[PET-OMAD-S (machine-learned potential)] V₃In₃N₈ in Pm, (001) biaxial strain, ε = +2.4%: volume = 15 Å³ per atom
[mBJ] ordered Hg₀.₅Zn₀.₅Te in P-4m2, -4.5% [001] uniaxial strain: calculated smallest direct gap = 0.981 eV
[GFN1-xTB (tight binding)] alpha-Si3N4 in P31c, +3.6% shear strain between [0001] and [1-100]: calculated smallest direct gap = 4.752 eV; vs lab value: unstrained Si3N4 (P31c): optical gap = 5.6 eV (powder, diffuse reflectance edge)
[MS2] rock-salt GaN in Fm-3m: Poisson's ratio (Hill average) = 0.237, longitudinal speed of sound in a polycrystal = 7.809 km/s, transverse speed of sound in a polycrystal = 4.583 km/s, elastic Debye temperature = 719.4 K; vs lab value: GaN (P63mc): Poisson's ratio = 0.23 (biaxial strain, survey of literature data, x-ray lattice strain), longitudinal speed of sound = 7.8 km/s (from the single-crystal elastic constants), transverse speed of sound = 4.444 km/s (single crystal, average of measured single-crystal elastic constants); GaN (wurtzite, P63mc): Debye temperature = 600 K